Within HSE06 hybrid DFT, Hg2GeS4 (space group P-42m) is found to have a computed least direct gap of 1.91 eV. ZnAlSbSe (space group Cc) was studied in HSE06 hybrid DFT, where its computed least direct gap equals 1.93 eV, its density equals 4.65 g/cm³ and its energy above competing phases equals 46 meV/atom. the thallium indium chloride TlIn2Cl3 (space group Cmcm) was studied in r2SCAN+rVV10, where its computed least direct gap equals 1.62 eV. the cesium indium fluoride CsInF4 (space group P4/mbm) was studied in HSE06 hybrid DFT, where its computed least direct gap equals 7.17 eV. Within HSE06+D3, β-antimony tetroxide (space group C2/c) is found to have a computed least direct gap of 3.80 eV, a density of 6.87 g/cm³ and an energy above competing phases of -94 meV/atom. Experiment gives SbO2 (cervantite, Pna21) a density of 6.64 g/cm³. Experiment gives SbO2 (Pna21) a band gap of 3.26 eV (powder, UV-vis absorption at room temperature). SrCd4O5 (space group I4/m) was studied in HSE06 hybrid DFT, where its computed least direct gap equals 2.27 eV. ordered Hg0.25Zn0.75O (space group C2/c) was studied in HSE06 hybrid DFT, where its computed least direct gap equals 2.32 eV. Within HSE06 hybrid DFT, ordered Sn0.5Si0.5F3 (space group P3) is found to have a computed least direct gap of 6.43 eV and a computed band gap with spin-orbit coupling of 6.18 eV. Within HSE06 hybrid DFT, niobium oxide dichloride (space group C2) is found to have a computed least direct gap of 1.93 eV. ThHfN2Te (space group I4mm) was studied in HSE06 hybrid DFT, where its computed least direct gap equals 2.31 eV, its density equals 9.65 g/cm³ and its energy above competing phases equals 94 meV/atom. Within HSE06 hybrid DFT, RhAsO (space group P2_13) is found to have a computed least direct gap of 2.67 eV. Within r2SCAN+rVV10, the potassium silver telluride KAgTe (space group Pnma) is found to have a computed least direct gap of 1.04 eV. the cesium tin bismuth arsenide Cs2SnBiAs (space group C2/m) was studied in HSE06 hybrid DFT, where its computed least direct gap equals 1.36 eV. Within HSE06 hybrid DFT, AgGaTe2 (space group I-42d) is found to have a computed least direct gap of 1.19 eV and a density of 5.82 g/cm³. In experiments on AgGaTe2 (I-42d), the band gap is 1.32 eV (chalcopyrite, direct) and the density is 6.05 g/cm³ (chalcopyrite, X-ray). Within HSE06 hybrid DFT, Cs2PdSe2 (space group Cmc21) is found to have a computed least direct gap of 2.28 eV. Within HSE06 hybrid DFT, holmium oxychloride (space group P4/nmm) (remark: 4f levels left out) is found to have a computed least direct gap of 6.54 eV. Within HSE06 hybrid DFT, the terbium silver telluride TbAgTe2 (space group P2_12_12_1) (remark: 4f levels left out) is found to have a computed least direct gap of 1.25 eV. Within HSE06 hybrid DFT, Na2AgAsI6 (space group R-3) is found to have a computed least direct gap of 2.68 eV. Within r2SCAN+rVV10, KCd4P3 (space group R-3m) is found to have a computed least direct gap of 0.30 eV. Within r2SCAN meta-GGA, the rubidium zinc vanadium oxide RbZnVO4 (space group P2_1/c) is found to have a computed least direct gap of 4.08 eV. Within HSE06 hybrid DFT, BaGe2As2 (space group P4_2mc) is found to have a computed least direct gap of 0.89 eV. Within HSE06 hybrid DFT, PbSeO4 (space group P21/c) is found to have a computed least direct gap of 5.07 eV. As measured, it has a band gap of 4.3 eV (powder, diffuse reflectance). Within HSE06 hybrid DFT, the potassium lead fluoride KPbF3 (space group R3c) is found to have a computed least direct gap of 5.73 eV. Ba4N2IBr (space group R-3m) was studied in HSE06 hybrid DFT, where its computed least direct gap equals 1.91 eV.